r²SCAN gives ZnCN2 in I-4m2 a formation enthalpy of -0.17 eV atom⁻¹.
r²SCAN+rVV10 predicts that B2 IrY in No. 221 has a near-Fermi-level density of states (DOS, window half-width ≈ 0.4 eV) of 0.400 states/eV per atom.
MACE-MPA-0 (machine-learned potential) predicts that hexagonal MgRhSc in No. 189 (remark: without LO-TO splitting) has an ω_max(Γ) of 324 cm-1.
GGA-PBEsol gives Cu2ZnSnS4 in I-42m (+3% uniaxial strain along [100]) an E_strain of 2.776 meV per atom and a longitudinal stress in uniaxial tension (+) or compression (−) of 1.596 GPa.
HSE gives tetragonal Fe₂GaV in No. 123 a minimum optical phonon frequency ω_min at the Γ point (imaginary modes negative) of 151.9 cm-1.
WC predicts that trigonal AgPd₂Sn₂ in No. 164 (remark: without LO-TO splitting) has an ω_max(Γ) of 183 cm-1.
LDA predicts that rhombohedral ordered Ge₀.₅Si₀.₅C in No. 160 has an atomic volume of 11.4 Å³/atom.
GGA-PBEsol predicts that tetragonal CeScSi in No. 139 has a minimum optical phonon frequency ω_min at the Γ point (imaginary modes negative) of 66.60 cm-1.
r²SCAN predicts that trigonal C₃MoSiTi in No. 156 has a ρ of 4.762 g/cm³, an average distance from each atom to its closest neighbor of 1.951 Å, an a of 3.178 Å, a unit-cell parameter c of 8.289 Å and an average nearest-neighbor distance at the 4-coordinate Mo site of 2.029 Å.
GGA-PBEsol gives tetragonal F₂Fe₂OPb₂S₂ in No. 139 (at p = 6 GPa) a minimum optical phonon frequency ω_min at the Γ point (imaginary modes negative) of 55.76 cm-1.
GGA-PBEsol gives tetragonal CaN₂Si in No. 122 (remark: without LO-TO splitting) an ω_max(Γ) of 896 cm-1.
rVV10 gives monoclinic CdI₄V in No. 12 an atomic volume of 34.5 Å³/atom.
GGA-PBEsol predicts that InGa2Al3P6 in P3m1 has a harmonic mean of the directional hole effective masses of 0.363 m_e, a modulus of rigidity (Hill average) of 43.56 GPa, an isotropic Young's modulus in the Voigt–Reuss–Hill (VRH) scheme of 111.0 GPa, a C11 of 144.9 GPa and a C12 of 55.63 GPa.
AM05 gives K2Rb2SeTe in R3m (remark: doubtful) a harmonic mean of the directional hole effective masses of 2.642 m_e.
GGA-PBEsol predicts that tetragonal HfTi₂Zn in No. 123 has a B0 of 115 GPa.
HSE gives cubic Ca₃OZn in No. 221 (remark: doubtful: it includes the strain energy of another functional's geometry) a formation enthalpy of -1.20 eV atom⁻¹.
As measured, Rb2KRhF6 (Fm-3m) has a volume of 17.48 Å³/atom (diffraction). MACE-MPA-0 (machine-learned potential) predicts that Rb2KRhF6 in Fm-3m has an atomic volume of 18.6 Å³/atom.
HISS predicts that CoPdNi4 in P3m1 (+2.4% uniaxial strain along [11-20]) (remark: doubtful: the cell isn't fully relaxed) has a near-Fermi-level density of states (DOS, window half-width ≈ 0.2 eV) of 0.267 states/eV per atom, a spin polarization near the Fermi level of -11.78 %, a max. atomic spin moment ms of 2.422 μB, an E_strain of -53.67 meV per atom and a longitudinal stress in uniaxial tension (+) or compression (−) of 0.864 GPa.
GGA-PBEsol predicts that ScZr2Zn6 in P6/mmm (remark: without LO-TO splitting) has an ω_max(Γ) of 241 cm-1.
GW (G0W0@HSE06) gives triclinic ClITe in No. 1 a theoretical lowest direct bandgap of 1.932 eV.
GGA-PBEsol gives cubic La₃OSn in No. 221 an atomic volume of 24.8 Å³/atom.
r²SCAN predicts that monoclinic Nb₁₀PbSi in No. 12 has an atomic volume of 18.1 Å³/atom.
WC predicts that tetragonal NaO₄PPt in No. 140 has an atomic volume of 14.3 Å³/atom.
vdW-DF2 gives tetragonal AgLaOSe in No. 129 (uniaxially strained by -2% along [001]) (remark: doubtful: the cell isn't fully relaxed) an E_strain of 1.724 meV per atom and a longitudinal stress in uniaxial tension (+) or compression (−) of -1.049 GPa.
PET-OMAD-S (machine-learned potential) gives Sc4SnC2Sb in P-6m2 an atomic volume of 17.6 Å³/atom.
In experiments on B6O (R-3m) at ambient pressure, the volume is 7.34 Å³/atom (diffraction). r²SCAN gives α-B₆O (at p = 6 GPa) an atomic volume of 7.1 Å³/atom.
SevenNet-l3i5 (machine-learned potential) gives trigonal Ca₂RuZn₆ in No. 164 an atomic volume of 18.5 Å³/atom.
PET-OMAD-S (machine-learned potential) predicts that cubic Au₃In₈Ni in No. 221 has an atomic volume of 22.2 Å³/atom.
GGA-PBEsol predicts that monoclinic HLaO₂ in No. 11 has an atomic volume of 13.1 Å³/atom.
GGA-PBEsol predicts that Nb3Te in Pm-3n has a B0 of 186 GPa.
HISS+SOC predicts that monoclinic Cu₃Ga₂ in No. 12 has a near-Fermi-level density of states (DOS, window half-width ≈ 0.2 eV) of 0.218 states/eV per atom.
r²SCAN gives trigonal AsNO in No. 145 an atomic volume of 13.1 Å³/atom.